Simulation summary

Task: estimate the PET-OMat-S (machine-learned potential) result for cubic Mn₂CoGe in F-43m, cubic (-3% biaxial strain parallel to (001)).
Answer: mean atomic volume 11.6 Å³/atom

Q: What does DFT-PBEsol give for monoclinic Cu₂MgSiSeSTe₂ in Cm, monoclinic?
A: The mean atomic volume is 23.2 Å³/atom.

Task: estimate the rev-vdW-DF2 result for tetragonal Cs₂ZrBr₅I in I4mm, tetragonal (+0.8% biaxial strain parallel to (100)).
Answer: mean atomic volume 37.9 Å³/atom

Task: estimate the DFT-HSE06 result for orthorhombic IrAl₂ in Immm, orthorhombic.
Answer: mean atomic volume 13.9 Å³/atom

Task: estimate the DFT-r2SCAN result for cubic PtPdAl₂ in Fm-3m, cubic.
Answer: mean atomic volume 14.3 Å³/atom

Q: What does SevenNet-l3i5 (machine-learned potential) give for orthorhombic AuAgCu in Imm2, orthorhombic (remark: doubtful: it relaxed to a cell whose proportions differ from the given one's by over 8%)?
A: The mean atomic volume is 16.1 Å³/atom.

Q: What does DFT-PBEsol give for Ta2Ni in Fmmm?
A: The mean atomic volume is 15.1 Å³/atom.
As measured, Ta2Ni (I4/mcm) has a volume of 15.69 Å³/atom (diffraction).

Q: What does DFT-r2SCAN give for NaCl-type MgSe (+1.2% axial strain in the [001] direction)?
A: The mean atomic volume is 20.5 Å³/atom.